Simulation summary

| Compound | Symmetry | Case | Functional | Remark | Result | lab value |
|---|---|---|---|---|---|---|
| marcasite iron(II) disulfide | - | ε_[001] = -1.6%, uniaxial | PET-MAD-S 1.6+D3(BJ) (machine-learned potential) | without LO-TO splitting | ω_max(Γ) 457 1/cm | unstrained FeS2 (Pnnm): highest zone-centre phonon = 455 cm⁻¹ (Raman scattering) |
| MgZnCr2O6 | R3 | - | PBE+U | - | max. atomic spin moment ms 2.140 Bohr magnetons | - |
| α-gallium(III) oxide | R-3c | biaxially strained by +1% in the (0001) plane | GFN1-xTB (tight binding) | - | softest optical mode frequency at q = 0 (negative if unstable) 74.51 1/cm | - |
| rutile-type silicon dioxide | - | - | HSE06 | - | computed bandgap energy 7.8 eV | optical gap = 8.75 eV (single crystal, 290 K, optical absorption threshold) |
| Pb2Pd3Ga | R-3m | - | PBEsol | - | DOS within ~0.2 eV of EF 0.604 states/eV per atom | - |
| MoMn2Si | Fm-3m | - | LDA | without LO-TO splitting | ω_max(Γ) 348 1/cm | - |
| LiZnF3 | Cmcm | - | HSE06@PBE | - | computed minimum direct band gap 6.917 eV | - |
| Ga3Al2As5 | R3m | - | LDA | doubtful: it includes the strain energy of another functional's geometry | E_form -0.4 eV atom⁻¹ | - |
| ScNiAs | F-43m | - | r²SCAN | without LO-TO splitting | ω_max(Γ) 267 1/cm | - |
| MnGeO4 | Cmmm | lattice parameters set to MnSnO4 values | LDA+U | - | max. atomic spin moment ms 3.155 Bohr magnetons | - |
| Al2AsSb | R3m | (0001) biaxial strain, ε∥ = +1.5%, ε⊥ = 0 | HSE06@PBE | - | computed minimum direct band gap 0.829 eV | - |
| CuInSTe | I2_12_12_1 | +2.4% shear, axes [100] and [010] | PBE | - | energy difference ΔE with respect to the unstrained lattice 1.467 meV per atom; τ_shear 0.749 GPa | - |